Within PBEsol, monoclinic Ti8CN3 in P2/m, monoclinic (external pressure of 3 GPa) is found to have a mean atomic volume of 12.1 Å³/atom.
Within PBE, hexagonal V3GeS4O in P-6m2, hexagonal is found to have a mean atomic volume of 17.2 Å³/atom.
Au2Pb in Fd-3m (-0.8% biaxial strain in the (001) plane) was studied in r2SCAN (remark: doubtful: the k-mesh, or the interpolation on it, may be too coarse), where its mean atomic volume equals 21.6 Å³/atom. Experimentally, unstrained Au2Pb (Fd-3m) has a volume of 20.75 Å³/atom (diffraction).
Within PBE+D3(BJ), rhombohedral MoAsI in R3m, rhombohedral (uniaxial [1-100] strain of +2%) is found to have a mean atomic volume of 21.5 Å³/atom.
Within SevenNet-0+D3(BJ) (machine-learned potential), orthorhombic CdZn5Te6 in Amm2, orthorhombic (remark: doubtful: it relaxed to a cell whose proportions differ from the given one's by over 8%) is found to have a mean atomic volume of 33.6 Å³/atom.
Within CHGNet 0.3.0 (machine-learned potential), double perovskite Ba2MgWO6 (+0.8% (001) biaxial strain) is found to have a mean atomic volume of 14.0 Å³/atom. When unstrained Ba2MgWO6 (Fm-3m) is measured, the volume is 13.32 Å³/atom (diffraction).
Within LDA, monoclinic Sc3InGa2N6 in C2, monoclinic is found to have a mean atomic volume of 10.6 Å³/atom.
monoclinic GeC in Pm, monoclinic (uniaxial [100] strain of +1%) was studied in PBE, where its mean atomic volume equals 12.7 Å³/atom.
ZnGeN2 in R3m was studied in PET-OMAD-S+D3(BJ) (machine-learned potential), where its mean atomic volume equals 11.3 Å³/atom. In the lab, ZnGeN2 (Pna21) shows a volume of 11.40 Å³/atom (diffraction).
Sn3Si in P-4m2 was studied in GFN1-xTB (tight binding), where its mean atomic volume equals 30.7 Å³/atom.
orthorhombic WNb in Cmmm, orthorhombic was studied in PBEsol, where its mean atomic volume equals 16.4 Å³/atom.
cubic FeAl in Pm-3m, cubic was studied in PBE, where its mean atomic volume equals 11.9 Å³/atom. Experimentally, it has a volume of 12.32 Å³/atom (diffraction).
monoclinic YGa2AlO6 in Cm, monoclinic was studied in r2SCAN, where its mean atomic volume equals 11.5 Å³/atom.
Within r2SCAN, orthorhombic ordered In0.75Ga0.25Sb0.25As0.75 in Pmm2, orthorhombic (+2% (001) biaxial strain) is found to have a mean atomic volume of 29.2 Å³/atom.
Within PBE, theta-Al2O3 in C2/m (-0.8% biaxial strain in the (001) plane) is found to have a mean atomic volume of 9.5 Å³/atom. In the lab, unstrained Al2O3 (C2/m) shows a volume of 9.37 Å³/atom (diffraction).
Within PBE+D3(BJ), ZrTiS2Se2 in P3m1 (-1% biaxial strain in the (0001) plane) is found to have a mean atomic volume of 20.8 Å³/atom.
hexagonal NiCu in P-6m2, hexagonal was studied in PBEsol, where its mean atomic volume equals 10.8 Å³/atom.
Within Stillinger-Weber (force field), trigonal Cd2ZnSeTe2 in P3m1, trigonal (+0.8% (10-10) biaxial strain) is found to have a mean atomic volume of 30.1 Å³/atom.
Within Stillinger-Weber (force field), trigonal ordered ZnS0.5Se0.5 in P3m1, trigonal (+2.4% (0001) biaxial strain) is found to have a mean atomic volume of 22.0 Å³/atom.
Within PBE+D3(BJ), WSeS in P-6m2 is found to have a mean atomic volume of 18.6 Å³/atom.
Within PET-OMat-S (machine-learned potential), monoclinic ZrPt2CoSi4 in Pm, monoclinic is found to have a mean atomic volume of 15.1 Å³/atom.
Within MACE-MPA-0 (machine-learned potential), tetragonal GeSi2 in I-4m2, tetragonal (-1% (001) biaxial strain) is found to have a mean atomic volume of 21.1 Å³/atom.
Within MACE-MPA-0 (machine-learned potential), rhombohedral TiV3O6 in R3, rhombohedral (-0.5% (0001) biaxial strain) is found to have a mean atomic volume of 10.7 Å³/atom.
Within PBE, cubic MnIrIn2 in Fm-3m, cubic (external pressure of 3 GPa) is found to have a mean atomic volume of 17.2 Å³/atom.